DFT results

At the r2SCAN level, zinc oxide (P4₂/mnm) (ε = +2.4% along [001], all other strain components zero) shows a calculated bandgap of 1.2 eV. In experiments on unstrained ZnO (P63mc), the band gap is 3.2 eV (bulk). According to r2SCAN, SrPtGe₂Si (I4mm) has a calculated bandgap of 0.0 eV. According to PBE0, ordered InP₀.₄As₀.₆ (I4̄m2) has a calculated bandgap of 1.3 eV. When InP0.4As0.6 (alloy, F-43m) is measured, the band gap is 0.79 eV (film, 77 K, photoluminescence). At the HSE06 level, cinnabar-type cadmium telluride shows a calculated bandgap of 1.0 eV. In the lab, CdTe (zinc blende, F-43m) shows a band gap of 1.5 eV. According to optB86b-vdW, Ag₂Ga₂GeO₆ (C2/m) has a calculated bandgap of 1.1 eV. According to DD-PBE0, B-vanadium pentoxide (C2/c) (shear strain of +1.5% between the [001] and [010] directions) has a calculated bandgap of 2.4 eV. As measured, unstrained V2O5 (orthorhombic Pmmn) has an optical gap of 2.11 eV (powder, 300 K, UV-vis diffuse reflectance). According to HSE06, half-Heusler lithium zinc phosphide has a calculated bandgap of 1.9 eV. Measurements on it find a band gap of 2.04 eV (half-Heusler). According to HSE06, CsInBr₂ (R3̄m) (+2.25% equibiaxial strain in (0001)) has a calculated bandgap of 3.4 eV. At the HSE12s+SOC level, Pt₄GaSi (P4/mmm) shows a calculated bandgap of 0.0 eV. At the rVV10 level, BaSrScNbO₆ (Cm) (+1% equibiaxial strain in (001)) shows a calculated bandgap of 2.9 eV. At the HSE06 level, ZrSnTe₄ (I4̄) (lattice parameters set to TiSnTe₄ values) shows a calculated bandgap of 0.7 eV. According to PBEsol, HfMoS₃Te (P3m1) has a calculated bandgap of 0.0 eV. At the HSE06 level, orthorhombic tridymite (silica) (C222₁) (-1% equibiaxial strain in (001)) shows a calculated bandgap of 7.4 eV. In the lab, unstrained SiO2 (amorphous, fused silica) shows a band gap of 9.0 eV (298 K). At the PBEsol level, CaZrBi₂ (R3̄m) (ε = +2.4% along [11̄00], all other strain components zero) shows a calculated bandgap of 0.0 eV. At the BLYP level, GaB₂NP₂ (P3m1) (lattice parameters set to GaB₂NAs₂ values) shows a calculated bandgap of 0.4 eV. At the AM05 level, Mg₂ZnO₃ (I4/mmm) ([110] axis strained uniaxially by +1.2%) shows a calculated bandgap of 2.4 eV. At the HSE06 level, CuAu-ordered silver indium sulfide shows a calculated bandgap of 1.3 eV. Experiment gives AgInS2 (phase not stated) a band gap of 1.9 eV. According to HSE06, BaSrTe2 (R3m) has a calculated bandgap of 2.5 eV. At the HSE06 level, LuSi₂TaO₈ (I4̄) (lattice parameters set to LaSi₂TaO₈ values) shows a calculated bandgap of 4.9 eV. According to GW (G0W0@PBEsol), ordered SrHf₀.₅Zr₀.₅O₃ (I4/m) has a calculated bandgap of 5.6 eV. At the r2SCAN level, LiScS₂ (P3̄m1) shows a calculated bandgap of 1.8 eV. At the WC level, Ti₃Ge (Pm3̄m) shows a calculated bandgap of 0.0 eV. According to HSE06, ordered Ga₀.₂₅Al₀.₇₅P₀.₂₅As₀.₇₅ (Amm2) (+3% equibiaxial strain in (001)) has a calculated bandgap of 1.6 eV. At the HSE12s level, Hf2N (R-3m) shows a calculated bandgap of 0.0 eV. According to r²SCAN+rVV10, MnCo₂Sn (Fm3̄m) ([110] axis strained uniaxially by -1.5%) has a calculated bandgap of 0.0 eV. According to PBEsol, KLiCdTe2 (P3m1) has a calculated bandgap of 0.9 eV. According to HSE06, HfTaNi6 (P-6m2) has a calculated bandgap of 0.0 eV. According to BLYP, CaSc₂ZrO₆ (R3̄) has a calculated bandgap of 4.3 eV. At the HISS level, Mn₃Ir (Pm3̄m) shows a calculated bandgap of 0.0 eV. When Mn3Ir (L12 (AuCu3 type), Pm-3m) is measured, the band gap is 0 eV (metallic, no gap). According to PBEsol+SOC, MnPdNi₄ (F4̄3m) has a calculated bandgap of 0.0 eV. According to PBEsol, Sc₃GeSe₂ (Immm) has a calculated bandgap of 0.0 eV. At the PBEsol level, ScCdGaAl (Pmmm) shows a calculated bandgap of 0.0 eV.